Calculations on CdSiN2 in I-42d with vdW-DF3-opt1 yield a theoretical band gap of 1.73 eV. With GGA-PBEsol, we obtain for AuInTe4 in C2/m (+3% biaxial strain parallel to (001)) a lattice constant a of 13.28 Å, a lattice constant b of 4.347 Å, a lattice constant c of 7.309 Å, a density of 7.972 g/cm³, a mean distance to the nearest neighbour of 2.839 Å and a shortest distance from In to its first shell of neighbours of 2.948 Å. Calculations on CdI2-type stannic selenide with rVV10 (remark: doubtful: it relaxed to a cell whose proportions differ from the given one's by over 8%) yield a lowest optical phonon at the zone centre (negative if imaginary) of 117.8 cm⁻¹. Calculations on Cs5RbCl2Br4 in C2/m with GGA-PBEsol yield a static dielectric constant of 6.3. Calculations on B5N3P2 in Imm2 with mBEEF yield an onset of strong absorption (10 per μm) of 4.000 eV, a reflectance at 589 nm of 21.81 %, a refractive index at 589 nm of 2.752, an extinction coefficient at 589 nm of 0.005, a refractive index at 193 nm of 3.286 and an extinction coefficient at 193 nm of 1.182. Calculations on K2ThSnSe2S2 in P2/m with r2SCAN+D3(BJ)-ATM yield a mean electron effective mass of 0.82 m_e. Calculations on FrAgCu2Se2 in C2/m (-1% biaxial strain in the (010) plane) with GGA-PBEsol yield a lowest optical phonon at the zone centre (negative if imaginary) of 45.02 cm⁻¹, a mean electronic relative permittivity of 5.647 and a long-wavelength refractive index (mean over directions) of 2.376. With HSE06+D3(BJ), we obtain for ZrTi2S5Se in P3m1 a bulk modulus of 48 GPa. With LDA, we obtain for Rb2KTlCl4 in P2/m (remark: doubtful) a hole mass (harmonic mean over directions) of 1.407 m_e. With r2SCAN+D3(BJ), we obtain for Ca2Rh3In in R-3m a volume of 18.8 Å³/atom. Calculations on Zn3Al in C2/m (+1% biaxial strain parallel to (010)) with HSE06 (remark: doubtful: the k-mesh, or the interpolation on it, may be too coarse) yield a volume of 15.7 Å³/atom. Calculations on BaCa in P4/mmm with r²SCAN yield a density of 2.697 g/cm³, a mean distance to the nearest neighbour of 4.140 Å, a lattice constant a of 4.779 Å, a lattice constant c of 4.783 Å and a mean distance from the Ca site to its 8 nearest neighbours of 4.140 Å. With GGA-PBEsol, we obtain for AgAlC4P2N2 in Cmm2 a mean electronic relative permittivity of 2.805 and a long-wavelength refractive index (mean over directions) of 1.675. Calculations on Na3Ag2AuC6 in C2/m with MACE-MPA-0 (machine-learned potential) yield a formation energy of 0.29 eV/atom. Calculations on BaMg2AgAl in I4mm with PET-OMat-S (machine-learned potential) (remark: without LO-TO splitting) yield a highest zone-center phonon frequency of 228 cm-1. Calculations on CaAg2SnSe4 in I-4 with r²SCAN yield a theoretical smallest direct gap of 1.016 eV. Calculations on GaAl5SbAs5 in P3m1 (-4.5% biaxial strain in the (0001) plane) with GFN1-xTB (tight binding) yield a volume of 21.3 Å³/atom. Calculations on VTaCSe2 in P3m1 with rVV10 yield a volume of 16.7 Å³/atom. Calculations on K2AuBr4 in P4/mmm with HSEsol (remark: doubtful: a missing or small moment may come from starting with too little spin, or none) yield a theoretical band gap of 0.00 eV. Calculations on Mg2Cd3Se3Te2 in R3m with r2SCAN+SOC (remark: doubtful: it includes the strain energy of another functional's geometry) yield a formation energy of -0.91 eV/atom. Calculations on Ba2H3I in P-3m1 with GGA-PBEsol yield a theoretical smallest direct gap of 2.490 eV. Calculations on CsAuC2 in P4/mmm with HSE06 yield a volume of 30.5 Å³/atom. Calculations on WTa2V3C3 in P3m1 with PET-OMat-S (machine-learned potential) (remark: without LO-TO splitting) yield a highest zone-center phonon frequency of 651 cm-1. With optB88-vdW, we obtain for Pt2AuZn3 in P4/mmm a formation energy of -0.53 eV/atom. Calculations on Ba2NaIn in Fm-3m with HSE06 yield a formation energy of -0.26 eV/atom. With HSE06, we obtain for Cd3ZnO4 in Pm (+1.8% shear, axes [001] and [010]) a theoretical band gap of 1.07 eV. Experiment gives unstrained Cd3ZnO4 (alloy, Fm-3m) an optical gap of 2.8 eV. With GGA-PBEsol, we obtain for Ti6PtIn in Pm-3 (remark: without LO-TO splitting) a highest zone-center phonon frequency of 309 cm-1. With PET-OMat-S (machine-learned potential), we obtain for MgNbRh2 in P4/mmm an elastic constant C44 of 71.56 GPa, a Poisson's ratio (Hill average) of 0.319, a longitudinal speed of sound in a polycrystal of 4.888 km/s, a transverse speed of sound in a polycrystal of 2.521 km/s and an elastic Debye temperature of 334.4 K. With GGA-PBEsol, we obtain for Ti6CN5 in R32 a net magnetic moment of 0.14 μB/atom. With PET-OMat-S+D3(BJ) (machine-learned potential), we obtain for ScAgSe2 in R3m (+1.5% uniaxial strain along [0001]) an energy relative to the unstrained cell of 1.292 meV/atom and a uniaxial stress, positive in tension of 1.251 GPa. Calculations on CoInO4 in P21/c with r²SCAN yield a net magnetic moment of 0.33 μB/atom. Calculations on MgAgAl4 in C2/m (+2.4% biaxial strain in the (001) plane, other dimensions held) with mBEEF yield a density of states within about 0.2 eV of the Fermi level of 0.353 states/eV per atom, an energy relative to the unstrained cell of 10.15 meV/atom and a mean in-plane stress, positive in tension of 3.682 GPa.